Calculated properties

Compound; Space group; System; Method; Remark; Result; experiment
VTe2; Pa-3; -; AM05+SOC; -; "largest spin moment on one atom 2.440 μB; largest orbital moment on one atom, in size 0.035 μB"; -
LaLuAl2O6; P4/mmm; at 12 GPa; HSE06 hybrid DFT; -; mean electron mass 0.44 electron masses; -
Nb3Zr3Ge2Si; P-62m; -; DFT-LDA; -; energy of formation -0.52 eV per atom; -
GaNi2Cr; P4/mmm; -; DFT (PBEsol); -; "elastic constant C12 134.9 GPa; elastic constant C13 157.7 GPa; elastic constant C33 219.0 GPa; elastic constant C44 113.8 GPa; largest spin moment on one atom 2.627 μB; magnetocrystalline anisotropy (positive for an easy axis) -0.041 meV/atom"; -
In2AuAg2Co; P-4m2; -; DFT (PBEsol); -; density of states within about 0.2 eV of the Fermi level 0.424 states/eV per atom; -
Ru2B3; P6_3/mmc; at p = 15 GPa; vdW-DF-cx; -; density of states within about 0.2 eV of the Fermi level 0.193 states/eV per atom; -
C2HCl5; Pnma; +1.6% uniaxial strain parallel to [001]; r2SCAN+D3(BJ); -; "lattice constant a 10.32 Å; lattice constant b 10.51 Å; lattice constant c 6.287 Å; density 1.971 g/cm³; mean distance to the nearest neighbour 1.573 Å; shortest distance from Cl to its first shell of neighbours 1.767 Å"; -
SnZr2S2Se4; P3m1; -; r2SCAN+D3(BJ); -; energy of formation -1.29 eV per atom; -
BiCu3Se4; I-42m; -; r2SCAN meta-GGA; -; "reflectance at 589 nm 23.29 %; refractive index at 589 nm 2.618; extinction coefficient at 589 nm 0.750; refractive index at 193 nm 2.118; extinction coefficient at 193 nm 2.181"; -
Na2ZrF6; P-31m; -; PET-MAD-S 1.6 (machine-learned potential); -; energy of formation -3.66 eV per atom; -
Cd2HgSe3; P3m1; -; PET-OMAD-S (machine-learned potential); -; "shear modulus (Hill average) 14.61 GPa; Young's modulus (Hill average) 40.01 GPa; elastic constant C11 75.62 GPa; elastic constant C12 41.21 GPa; elastic constant C13 36.42 GPa; elastic constant C33 79.37 GPa"; -
Re3S3SeTe2; Cm; -; HSE06+D3(BJ); -; net moment 0.11 μB per atom; -
Sn3GeSe4; R3m; -0.5% uniaxial strain parallel to [0001]; r2SCAN meta-GGA; -; "lattice constant a 8.421 Å; lattice constant c 10.58 Å; density 5.711 g/cm³; mean distance to the nearest neighbour 2.735 Å; shortest distance from Ge to its first shell of neighbours 2.613 Å; longest distance from Ge to its first shell of neighbours 2.613 Å"; -
VHf; Pm-3m; noncoplanar tetrahedral spin state; DFT-LDA; -; net moment 0.00 μB per atom; -
NaBe2Zn2P3; R3m; R3m order with 50% unlike pairs; HSE06 hybrid DFT; -; "onset of strong absorption (10 per μm) 2.625 eV; reflectance at 589 nm 27.87 %; refractive index at 589 nm 3.236; extinction coefficient at 589 nm 0.041; refractive index at 193 nm 1.715; extinction coefficient at 193 nm 3.068"; -
Ni2Co3Mn3; Immm; ε_biax = +1% in the (100) plane; HSE06 hybrid DFT; -; theoretical band gap 0.00 eV; -
GeH3Cl; Cmc2_1; ε_biax = -1% in the (001) plane; rVV10; doubtful; hole mass (harmonic mean over directions) 1.333 m_e; -
Ni6PdIr2Fe3; Pmm2; +2.4% equibiaxial strain in (001), other strain components zero; HSE06 hybrid DFT; -; theoretical band gap 0.00 eV; -
Pt2SeO; P4/mmm; -; AM05; -; energy of formation 0.53 eV per atom; -
Tl5Cu; P4/mmm; -; BEEF-vdW; -; energy of formation 0.12 eV per atom; -
Ir5TaV4; P4/mmm; -; DFT (PBEsol); -; energy of formation -0.52 eV per atom; -
GaAlPd10As2; I4/mmm; -; BEEF-vdW; -; volume 16.1 Å³ per atom; -
NiWSe4; P2/c; -; r2SCAN+rVV10; -; density of states within about 0.4 eV of the Fermi level 0.615 states/eV per atom; -
NiCu4Si2S7; C2; -; r2SCAN meta-GGA; -; volume 17.3 Å³ per atom; volume 17.69 Å³/atom (diffraction)
Ir3Mn2Cr; Amm2; -; MACE-MPA-0 (machine-learned potential); -; lowest optical phonon at the zone centre (negative if imaginary) 89.36 cm⁻¹; -
CaSr3O4; Pm-3m; -; HSE06 hybrid DFT; -; energy of formation -2.79 eV per atom; -
Nb2GeSe2; R-3m; -; r2SCAN+D3(BJ); -; volume 20.6 Å³ per atom; -
Ni2CuIO6; R3; -; HSE06 hybrid DFT; -; largest spin moment on one atom 1.750 μB; -
Ge2ZrSnO6; Pm; -; r2SCAN meta-GGA; -; theoretical band gap 2.88 eV; -
beta-BeO; -; ε_biax = -0.5% in the (001) plane; Tersoff (force field); -; "energy relative to the unstrained cell 0.750 meV/atom; mean in-plane stress, positive in tension -3.001 GPa"; -
K3AlF6; Fm-3m; -2% biaxial strain in the (001) plane; evGW@r2SCAN; -; theoretical band gap 12.02 eV; -
Co2NiTi; P4/mmm; -; AM05; -; net moment 0.41 μB per atom; -